| Crystal | Space group | Theory | Remark | Result | expt. |
|---|---|---|---|---|---|
| FeGe2Mn3 | #8 | DFT-r2SCAN | - | maximum local magnetic moment 3.49 μ_B; net magnetization 0.00 T; Fermi-level spin polarization magnitude 0.00 % | - |
| La3BiO2 | C2/m | r2SCAN+rVV10 | - | maximum local magnetic moment 0.15 μ_B; net magnetization 0.06 T; Fermi-level spin polarization magnitude 7 % | - |
| iron mononitride | #216 | DFT-r2SCAN | - | maximum local magnetic moment 3.18 μ_B; net magnetization 0.00 T; energy by which FM order is favored over the best competing order -261 meV per magnetic atom | - |
| silver(II) chloride | #12 | r2SCAN+rVV10 | - | maximum local magnetic moment 0.35 μ_B; net magnetization 0.00 T; energy by which FM order is favored over the best competing order -25.5 meV per magnetic atom | - |
| Eu2O7Ti2 | #227 | DFT-r2SCAN | - | maximum local magnetic moment 5.94 μ_B; net magnetization 1.05 T; energy by which FM order is favored over the best competing order 4 meV per magnetic atom | - |
| Sc2Rh | I4/mmm | DFT-r2SCAN | - | maximum local magnetic moment 0.25 μ_B; net magnetization 0.22 T; Fermi-level spin polarization magnitude 59 %; energy by which FM order is favored over the best competing order 18 meV per magnetic atom | - |
| 1T-vanadium(IV) sulfide | - | r2SCAN+rVV10 | the magnetic order is undecided | maximum local magnetic moment 1.05 μ_B; net magnetization 0.22 T; Fermi-level spin polarization magnitude 70 %; energy by which FM order is favored over the best competing order 3 meV per magnetic atom | - |
| F40Ga7OsSn8 | #2 | DFT-r2SCAN | the magnetic order is undecided | maximum local magnetic moment 0.55 μ_B; net magnetization 0.01 T; energy by which FM order is favored over the best competing order 0.0 meV per magnetic atom | - |
| plutonium disilicide | #191 | DFT-r2SCAN | - | maximum local magnetic moment 4.96 μ_B; net magnetization 0.00 T; Fermi-level spin polarization magnitude 0.00 %; energy by which FM order is favored over the best competing order -240 meV per magnetic atom | - |
| Fe3Ge2Sn | #191 | DFT-r2SCAN | - | maximum local magnetic moment 2.42 μ_B; net magnetization 0.00 T; Fermi-level spin polarization magnitude 0.00 %; energy by which FM order is favored over the best competing order -15 meV per magnetic atom | - |
| MgRu2O6 | P-31m | DFT-r2SCAN | - | maximum local magnetic moment 1.46 μ_B; net magnetization 0.00 T; energy by which FM order is favored over the best competing order -60 meV per magnetic atom | - |
| Cu8Al15SiO32 | C2/m | r2SCAN+U | the magnetic order is undecided | maximum local magnetic moment 0.67 μ_B; net magnetization 0.16 T; Fermi-level spin polarization magnitude 100 %; energy by which FM order is favored over the best competing order 3 meV per magnetic atom | - |
| Cd8Hg3NbSe12 | #1 | r2SCAN+rVV10 | - | maximum local magnetic moment 1.21 μ_B; net magnetization 0.00 T; Fermi-level spin polarization magnitude 0.00 %; energy by which FM order is favored over the best competing order -5 meV per magnetic atom | - |
| Co12Lu2P7 | #174 | DFT-r2SCAN | - | maximum local magnetic moment 1.24 μ_B; net magnetization 0.31 T; Fermi-level spin polarization magnitude 27 %; energy by which FM order is favored over the best competing order 11 meV per magnetic atom | saturation moment per atom 0.19 μB |
| iron(II) orthosilicate | #62 | r2SCAN+rVV10 | - | maximum local magnetic moment 3.41 μ_B; net magnetization 0.00 T; energy by which FM order is favored over the best competing order -25 meV per magnetic atom | ordered moment 4.27 μB (olivine, for Fe, 40 K, neutron powder diffraction) |
| O24Ti15V | #1 | DFT-r2SCAN | the magnetic order is undecided | maximum local magnetic moment 1.76 μ_B; net magnetization 0.05 T; energy by which FM order is favored over the best competing order 2 meV per magnetic atom | - |
| ZnMn2Se4 | Fd-3m | r2SCANh | - | maximum local magnetic moment 4.12 μ_B; net magnetization 0.61 T; energy by which FM order is favored over the best competing order 71 meV per magnetic atom | - |
| EuNNi | #131 | DFT-r2SCAN | - | maximum local magnetic moment 6.50 μ_B; net magnetization 1.50 T; Fermi-level spin polarization magnitude 91 % | - |
| GaIr3Np2 | #194 | DFT-r2SCAN | - | maximum local magnetic moment 3.34 μ_B; net magnetization 0.00 T; Fermi-level spin polarization magnitude 0.00 %; energy by which FM order is favored over the best competing order -49 meV per magnetic atom | - |
| Al6Lu17O36Zr | #1 | DFT-r2SCAN | the magnetic order is undecided | maximum local magnetic moment 0.27 μ_B; net magnetization 0.02 T | - |
| Lu2Fe2Ge2C | C2/m | DFT-r2SCAN | - | maximum local magnetic moment 2.27 μ_B; net magnetization 0.00 T; Fermi-level spin polarization magnitude 0.00 %; energy by which FM order is favored over the best competing order -140 meV per magnetic atom | - |
| Bi17O36PdY6 | #1 | DFT-r2SCAN | the magnetic order is undecided | maximum local magnetic moment 0.48 μ_B; net magnetization 0.01 T; energy by which FM order is favored over the best competing order 0.0 meV per magnetic atom | - |
| Os2Zn2B | Cmcm | DFT-r2SCAN | the magnetic order is undecided | maximum local magnetic moment 0.18 μ_B; net magnetization 0.00 T; Fermi-level spin polarization magnitude 0.00 %; energy by which FM order is favored over the best competing order -1 meV per magnetic atom | - |
| CeThSi4 | I-4m2 | DFT-r2SCAN | the magnetic order is undecided | maximum local magnetic moment 0.79 μ_B; net magnetization 0.00 T; Fermi-level spin polarization magnitude 0.00 %; energy by which FM order is favored over the best competing order -2 meV per magnetic atom | - |